{"formula": "orthorhombic Ag₄Cd", "sg": "Immm", "xc": "DFT-PBEsol", "remark": "without LO-TO splitting", "maximum zone-center phonon frequency (no LO-TO splitting) [cm-1]": 158}
{"formula": "hexagonal LaPtZn", "sg": "P6̄m2", "xc": "DFT-PBEsol", "single-crystal elastic constant C13 [GPa]": 63.69, "single-crystal elastic constant C33 [GPa]": 96.97, "single-crystal elastic constant C44 [GPa]": 23.72, "Hill-averaged Poisson ratio": 0.424, "longitudinal acoustic velocity (polycrystalline average) [km/s]": 3.309, "polycrystalline shear wave velocity [km/s]": 1.202}
{"formula": "rhombohedral Mg₃Se₅Sn₂", "sg": "R3̄m", "xc": "DFT-HSE06", "mean atomic volume [A^3/atom]": 23.4}
{"formula": "tetragonal AgGaMn₂Te₄", "sg": "I4̄2m", "xc": "PBEsol+DMFT", "largest persistent d-electron local moment in the paramagnet [μB]": 4.811, "max. instantaneous d moment [μB]": 4.832}
{"formula": "orthorhombic CdPbSnTe₃", "sg": "Imm2", "xc": "DFT-PBEsol", "formation energy [eV/atom]": -0.30}
{"formula": "hexagonal CuRbTe", "sg": "P6̄m2", "case": "on the lattice of KCuTe", "xc": "CAM-B3LYP", "calculated band gap Eg [eV]": 4.38}
{"formula": "Heusler AlNbRu₂", "xc": "rev-vdW-DF2", "lowest zone-center optical phonon frequency (negative if imaginary) [cm-1]": 201.5}
{"formula": "rhombohedral AgCl₅K₄", "sg": "R3̄m", "xc": "optPBE-vdW", "lowest zone-center optical phonon frequency (negative if imaginary) [cm-1]": 41.23}
{"formula": "tetragonal Al₆As₅Sb", "sg": "P4̄m2", "xc": "DFT-r2SCAN", "mean atomic volume [A^3/atom]": 23.9}
{"formula": "tetragonal Cd₂CuMgSe₄", "sg": "I4̄2m", "xc": "BEEF-vdW", "formation energy [eV/atom]": -0.59}
{"formula": "Mo3Pb", "sg": "Pm-3n", "xc": "PET-OMAD-S (machine-learned potential)", "remark": "without LO-TO splitting", "maximum zone-center phonon frequency (no LO-TO splitting) [cm-1]": 224}
{"formula": "BaCu2GeS4", "sg": "P3121", "case": "-0.8% biaxial strain in the (0001) plane", "xc": "DFT-r2SCAN", "remark": "without LO-TO splitting", "maximum zone-center phonon frequency (no LO-TO splitting) [cm-1]": 393}
{"formula": "NbNiAg", "sg": "P63/mmc", "xc": "MACE-MPA-0 (machine-learned potential)", "single-crystal elastic constant C44 [GPa]": 29.43, "Hill-averaged Poisson ratio": 0.368, "longitudinal acoustic velocity (polycrystalline average) [km/s]": 5.139, "polycrystalline shear wave velocity [km/s]": 2.349, "Debye temperature from elastic constants [K]": 318.6}
{"formula": "Ni7Ge", "sg": "Fm-3m", "xc": "DFT (LDA)", "total magnetic moment per atom [Bohr magnetons per atom]": 0.28}
{"formula": "InAl5PAs5", "sg": "Pmm2", "xc": "DFT-r2SCAN", "mean atomic volume [A^3/atom]": 23.3}
{"formula": "tetragonal LuO₄Sb", "sg": "I4₁/a", "xc": "DFT-HSE06", "density [g cm⁻³]": 8.230, "nearest-neighbor distance averaged over all atoms [Å]": 1.955, "a-axis length [Å]": 5.151, "c-axis lattice parameter [Å]": 10.97, "avg. NN distance at the Lu site (8 neighbors) [Å]": 2.324}
{"formula": "tetragonal AuI₄K₅", "sg": "I4/mmm", "xc": "DFT-r2SCAN", "remark": "without LO-TO splitting", "maximum zone-center phonon frequency (no LO-TO splitting) [cm-1]": 130}
{"formula": "tetragonal Al₂BiP", "sg": "I4̄2d", "case": "+3% uniaxial strain along [001]", "xc": "PBEsol on HSE06 bands with spin–orbit coupling", "remark": "doubtful", "average electron mobility perpendicular to the stress at 300 K [cm2/V·s]": 548.6}
{"formula": "Cu2HgGeS2Se2", "sg": "C2", "xc": "r²SCAN0", "calculated minimum direct band gap [eV]": 1.744}
{"formula": "rhombohedral CaLaPS", "sg": "R3m", "xc": "HISS", "maximum zone-centre vibrational frequency of the computational cell [cm-1]": 285.1}
{"formula": "YCuAu4", "sg": "R3m", "xc": "DFT-r2SCAN", "phonon-limited basal-plane resistivity at 300 K [micro-ohm cm]": 69.97, "c-axis electron-phonon resistivity at 300 K [micro-ohm cm]": 79.00, "electron-phonon mass enhancement parameter λ": 0.931, "electron MFP at 300 K [nm]": 2.749}
{"formula": "tetragonal AlIn₄Sb₅", "sg": "I4̄m2", "xc": "DFT-HSE06", "density [g cm⁻³]": 5.373, "nearest-neighbor distance averaged over all atoms [Å]": 2.789, "a-axis length [Å]": 4.583, "c-axis lattice parameter [Å]": 32.23, "avg. NN distance at the Sb site (4 neighbors) [Å]": 2.802}
{"formula": "In2AlN2Sb", "sg": "P3m1", "xc": "DFT (LDA)", "remark": "without LO-TO splitting", "maximum zone-center phonon frequency (no LO-TO splitting) [cm-1]": 588}
{"formula": "Cu3AsS4", "sg": "I-42m", "measured": "band gap = 1.2 eV", "xc": "HSE03", "remark": "doubtful", "calculated minimum direct band gap [eV]": 1.023}
{"formula": "monoclinic MgO₂V", "sg": "C2/m", "case": "+2% uniaxial strain along [100]", "xc": "MGGAC", "total magnetic moment per atom [Bohr magnetons per atom]": 0.00}
{"formula": "rhombohedral Bi₂HfO₆Pb", "sg": "R3", "xc": "DFT-r2SCAN", "calculated minimum direct band gap [eV]": 2.850}
{"formula": "Sr2Ag", "sg": "Pnnm", "xc": "DFT-r2SCAN", "lowest zone-center optical phonon frequency (negative if imaginary) [cm-1]": 40.63}
{"formula": "cubic Ba₂FeO₆Sb", "sg": "Fm3̄m", "xc": "PBEsol+DMFT", "remark": "not the ground state", "calculated band gap Eg [eV]": 2.98}
{"formula": "cubic CuPdSnZr", "sg": "F4̄3m", "xc": "AM05", "mean atomic volume [A^3/atom]": 16.9}
{"formula": "cubic La₄SSe₃", "sg": "Pm3̄m", "xc": "DFT (LDA)", "mean atomic volume [A^3/atom]": 26.3}
{"formula": "tetragonal CsH₂KPd", "sg": "I4mm", "xc": "DFT (LDA)", "mean atomic volume [A^3/atom]": 21.8}
{"formula": "orthorhombic Ni₃Rh₂", "sg": "Immm", "case": "-1.5% biaxial strain in the (100) plane", "xc": "DFT-r2SCAN", "first-shell Ni bond distance (max.) [Å]": 2.639, "lattice strain perpendicular to the (100) planes [%]": 1.219}